Calculated properties

| Compound | Space group | Case | observed | Functional | Remark | net spin moment [Bohr magnetons per atom] |
|---|---|---|---|---|---|---|
| monoclinic NiWO4 | - | -1% biaxial strain in the (001) plane | - | TASK | not the ground state | 0.33 |
| Sr2CrNbO6 | No. 12 | at 2 GPa | - | HSE | not the ground state | 0.30 |
| V2Mn3Al | P4/mmm | - | - | GGA-PBEsol | - | 0.28 |
| BaCo2Sb2 | No. 139 | - | - | HSE | doubtful: it relaxed to a cell whose proportions differ from the given one's by over 8% | 0.77 |
| FeSnF6 | R-3 | - | - | r2SCAN+rVV10 | - | 0.50 |
| SrFeOsO6 | No. 149 | - | - | LDA+U | doubtful | 0.45 |
| SrRuO3 | No. 140 | +2% uniaxial strain along [001] | unstrained SrRuO3 (GdFeO3-type orthorhombic perovskite, Pnma): saturation moment per atom = 0.32 μB (approximate) | GGA-PBEsol | - | 0.33 |
| Gd2Ir3Ga | No. 166 | - | - | PBEsol+U | - | 2.37 |
| CaIr2O6 | No. 162 | - | - | TASK | - | 0.25 |
| Ba2SrMn2O8 | No. 166 | +1.5% biaxial strain in the (0001) plane | - | r²SCAN | - | 0.31 |
| MgPd3Co2 | No. 164 | - | - | LDA (VWN) | - | 0.68 |
| TaFeNiAl | No. 216 | - | - | HSE | - | 0.50 |
| NbCo2Cu | Fm-3m | on the lattice of NbCo2Al | - | optB88-vdW | - | 0.00 |
| hcp Ni | No. 194 | +4.5% shear strain between [1-100] and [11-20] | unstrained Ni (Fm-3m): saturation moment per atom = 0.616 μB | DFT-LDA | - | 0.60 |
| CaInCrF6 | P312 | on the lattice of CaInVF6 | - | GGA-PBEsol | - | 0.33 |
| L12 FePd3 | No. 221 | +3% biaxial strain in the (110) plane | unstrained FePd3 (Cu3Au type, Pm-3m): saturation moment per atom = 1 μB (approximate value) | DFT-LDA | - | 1.05 |
| MoW2Co | No. 40 | - | - | HSE12s | - | 0.75 |
| MnIn | No. 191 | - | - | HISS | - | 2.12 |
| TbRu2B2 | No. 139 | -1.5% uniaxial strain along [110] | - | DFT-LDA | - | 1.21 |
| KErS2 | No. 166 | - | - | GGA-PBEsol | not the ground state | 0.75 |
| AuMnO2 | No. 12 | on the lattice of AgMnO2 | - | SCAN | - | 1.00 |
| Ba4CoCuO6 | C2/m | - | - | mTASK | - | 0.33 |
| PtNi3O6 | No. 146 | +1% biaxial strain in the (0001) plane | - | GGA-PBEsol | - | 0.00 |
| KErTe2 | No. 166 | - | - | PBEsol+SOC | - | 0.66 |